Computed values

germanium dioxide (GeO2) (I4/mmm) by DFT-LDA (remark: doubtful: it includes the strain energy of another functional's geometry) => enthalpy of formation -1.51 eV/atom; vs expt.: GeO2 (P3121): formation enthalpy = -550 kJ/mol, or -1.9 eV/atom (298 K, thermochemical tables)